Calculated properties

With PBEsol, we obtain for CaZn3O4 (space group R3m, No. 160) (under uniaxial strain of -2.4% in the [11-20] direction) a c of 32.95 Å, a density of 4.878 g/cm3, an average nearest-neighbor distance of 1.975 Å, a shortest Ca–X distance (X in the first shell) of 2.119 Å, a distance from calcium to the furthest atom in its first coordination sphere of 2.289 Å and an average transverse strain of 0.523 %. Calculations on Cu2InAlO4 (space group P-3m1) (+3% biaxial strain in the (10-10) plane) with PBEsol yield a c of 11.87 Å, a density of 5.724 g/cm3, an average nearest-neighbor distance of 1.922 Å, a shortest Cu–X distance (X in the first shell) of 1.879 Å and a distance from copper to the furthest atom in its first coordination sphere of 1.890 Å. With PBE, we obtain for ordered Hf0.5Zr0.5GeO4 (space group I-4, No. 82) (under uniaxial strain of +0.5% in the [110] direction) a c of 10.63 Å, a density of 7.043 g/cm3, an average nearest-neighbor distance of 1.854 Å, a shortest Zr–X distance (X in the first shell) of 2.148 Å, a distance from zirconium to the furthest atom in its first coordination sphere of 2.292 Å and an average transverse strain of -0.165 %. Calculations on shandite Ni3Sn2S2 ((10-10) biaxial strain, ε = -1%) with PBEsol yield a c of 12.91 Å, a density of 7.244 g/cm3, an average nearest-neighbor distance of 2.304 Å, a shortest Sn–X distance (X in the first shell) of 2.655 Å, a distance from tin to the furthest atom in its first coordination sphere of 2.816 Å and a (10-10) out-of-plane strain of 1.020 %. Experimentally, unstrained Ni3Sn2S2 (R-3m) has a = 5.461, c = 13.188 Å. Experimentally, unstrained Ni3Sn2S2 (rhombohedral, R-3m) has a density of 6.97 g/cm³ (calculated from X-ray cell). With PBE, we obtain for AgInPCl (space group P3m1, No. 156) ((10-10) biaxial strain, ε = +3%) a c of 7.298 Å, a density of 4.248 g/cm3, an average nearest-neighbor distance of 2.498 Å, a shortest Cl–X distance (X in the first shell) of 2.634 Å, a distance from chlorine to the furthest atom in its first coordination sphere of 2.994 Å and a (10-10) out-of-plane strain of -2.098 %. With PBE, we obtain for ordered CdS0.5Se0.5 (space group P3m1, No. 156) ((10-10) biaxial strain, ε = +1.6%) a c of 28.46 Å, a density of 4.918 g/cm3, an average nearest-neighbor distance of 2.616 Å, a shortest Cd–X distance (X in the first shell) of 2.590 Å, a distance from cadmium to the furthest atom in its first coordination sphere of 2.711 Å and a (10-10) out-of-plane strain of -1.654 %. Calculations on ordered Mg0.5Cd0.5S0.5Se0.5 (space group P3m1, No. 156) ((10-10) biaxial strain, ε = +2.4%) with PBE yield a c of 7.033 Å, a density of 3.812 g/cm3, an average nearest-neighbor distance of 2.569 Å, a shortest Cd–X distance (X in the first shell) of 2.599 Å, a distance from cadmium to the furthest atom in its first coordination sphere of 2.661 Å and a (10-10) out-of-plane strain of -2.362 %. Calculations on Ruddlesden-Popper distrontium stannate (space group I4/mmm, No. 139) ((100) biaxial strain, ε = -2%) with PBEsol yield a c of 12.30 Å, a density of 5.930 g/cm3, an average nearest-neighbor distance of 2.107 Å, a shortest Sn–X distance (X in the first shell) of 1.987 Å, a distance from tin to the furthest atom in its first coordination sphere of 2.051 Å and a (100) out-of-plane strain of 1.171 %. Experiment gives unstrained Sr2SnO4 (I4/mmm) a = 4.053, c = 12.6 Å (powder XRD).